{"compound": "SnCu2SrSe4", "space_group": "Ama2", "method": "r2SCAN+rVV10", "ρ [g/cm3]": 5.48, "energy relative to competing phases [meV/atom]": 29, "cohesive energy Ec [eV atom⁻¹]": 3.89}
{"compound": "Nb7B4C4", "space_group": "Immm", "method": "r2SCAN+rVV10, from the Fermi surface", "⟨ħω_p⟩ [eV]": 3.69}
{"compound": "SnBrF", "space_group": "Pnma", "method": "HSE06 hybrid DFT", "computed direct band gap [eV]": 4.11}
{"compound": "Co2SmB2", "space_group": "I4/mmm", "method": "r2SCAN meta-GGA", "remark": "4f moments left out", "net spin moment [μB per atom]": 0.00}
{"compound": "Au3In2", "space_group": "P-3m1", "method": "a learned potential, harmonic, on a structure that the potential relaxed and DFT didn't", "MLIP-predicted lowest ω_opt(Γ) (< 0 if imaginary) [1/cm]": 51, "highest zone-centre mode wavenumber from an ML force field neglecting LO/TO splitting [1/cm]": 171, "lowest vibrational wavenumber among modes that double the unit cell (machine-learned force field, negative when imaginary) [1/cm]": -21, "frequency of the most unstable phonon mode with a machine-learned interatomic potential (negative, or 0 if all modes are stable) [1/cm]": -21, "highest phonon frequency from a machine-learned interatomic potential [1/cm]": 176}
{"compound": "Fe2Se3", "space_group": "Imm2", "method": "r2SCAN meta-GGA", "ρ [g/cm3]": 4.74, "cohesive energy Ec [eV atom⁻¹]": 3.69}
{"compound": "HfSeIBr", "space_group": "Pnma", "method": "r2SCAN+rVV10", "DOS effective mass of electrons mde [m0]": 4.051, "lightest principal electron mass [m0]": 0.29, "electron effective mass in the heaviest direction [m0]": 43.134, "vertical energy gap from the conduction band edge to the next band up [eV]": 0.05, "density of states effective mass of holes mdh [m0]": 1.513, "hole effective mass in the lightest direction [m0]": 0.61}
{"compound": "AlBeB", "space_group": "F-43m", "method": "r2SCAN+rVV10", "formation energy per atom [eV atom⁻¹]": -0.09}
{"compound": "Ni6NbSb", "space_group": "P-6m2", "method": "r2SCAN meta-GGA", "ρ [g/cm3]": 9.61, "energy relative to competing phases [meV/atom]": 81, "cohesive energy Ec [eV atom⁻¹]": 4.74, "N(EF) [per eV per atom]": 0.71}
{"compound": "LaGeSi", "space_group": "I41md", "method": "r2SCAN meta-GGA", "net spin moment [μB per atom]": 0.00}
{"compound": "HgBa", "space_group": "Pm-3m", "method": "linear response in PBEsol", "electron-phonon coupling strength": 0.46}
{"compound": "In4Pd", "space_group": "Im-3m", "method": "r2SCAN meta-GGA", "spectral width of the hyperbolic region [eV]": 0.00, "C*ab": 4, "CIE 1976 lightness (L*)": 93, "a*": 0.00, "color coordinate b*": 4, "lowest of the three principal plasma energies [eV]": 7.95}
{"compound": "SnGeS3", "space_group": "Cc", "expt.": "SnGeS3 (P21/c): band gap 2.23 eV", "method": "DD-r2SCANH with spin-orbit coupling", "computed Eg [eV]": 3.48}
{"compound": "Pb2Cs2O3", "space_group": "R-3m", "method": "a calculation of effective masses (r2SCAN on HSE06's structure, without spin-orbit coupling)", "hole effective mass in the lightest direction [m0]": 0.39, "hole effective mass in the heaviest direction [m0]": 0.42, "energy separation between the highest and second-highest valence bands at the VBM k-point [eV]": 1.30, "minimum CB to CB+1 separation ΔE_min around the CBM [eV]": 0.00, "smallest energy separation to the next band among states near the valence band maximum [eV]": 1.20}
{"compound": "Bi3Pt2Li", "space_group": "P-4m2", "method": "DFT (PBE)", "net spin moment [μB per atom]": 0.00}
{"compound": "ScRbF4", "space_group": "P4/mmm", "method": "r2SCAN+rVV10", "remark": "or more", "electron effective mass in the heaviest direction [m0]": 50, "hole effective mass in the heaviest direction [m0]": 50}
{"compound": "La2AsTe", "space_group": "R-3m", "method": "DFT (PBEsol)", "ρph(300 K) along the most conductive axis [μΩ cm]": 22.87, "ratio of the largest to the smallest principal resistivity": 1.30, "phonon-limited electrical resistivity at 77 K from the Ziman formula [μΩ cm]": 4.54, "temperature coefficient of the phonon-limited resistivity at 300 K [% per K]": 0.35, "Drude relaxation time at 300 K [fs]": 14.6, "ħω_p (PBEsol) [eV]": 3.68}
{"compound": "MgH", "space_group": "Fm-3m", "method": "DFT (PBE)", "net spin moment [μB per atom]": 0.00}
{"compound": "Zn3InGaS5", "space_group": "R3m", "method": "r2SCAN+rVV10", "hole effective mass in the heaviest direction [m0]": 2.90, "energy separation between the highest and second-highest valence bands at the VBM k-point [eV]": 0.68, "minimum CB to CB+1 separation ΔE_min around the CBM [eV]": 0.65, "smallest energy separation to the next band among states near the valence band maximum [eV]": 0.42, "mean effective mass m* of the heavier charge carrier [m0]": 0.92, "contrast in directionality between electrons and holes": 32.2}
{"compound": "GaSc", "space_group": "Pm-3m", "method": "r2SCAN meta-GGA", "formation energy per atom [eV atom⁻¹]": -0.63}
{"compound": "ScLiS2", "space_group": "P-3m1", "method": "r2SCAN meta-GGA", "net spin moment [μB per atom]": 0.00}
{"compound": "YZrH6", "space_group": "Pm-3", "method": "r2SCAN meta-GGA", "ρ [g/cm3]": 4.92, "energy relative to competing phases [meV/atom]": 102, "cohesive energy Ec [eV atom⁻¹]": 3.47, "N(EF) [per eV per atom]": 0.20}
{"compound": "Bi2PbTl2O6", "space_group": "P-3", "method": "r2SCAN+rVV10", "formation energy per atom [eV atom⁻¹]": -1.05}
{"compound": "WHfLi2O6", "space_group": "R3", "method": "HSE06 hybrid DFT", "computed direct band gap [eV]": 4.74, "computed band gap including spin-orbit coupling [eV]": 4.53}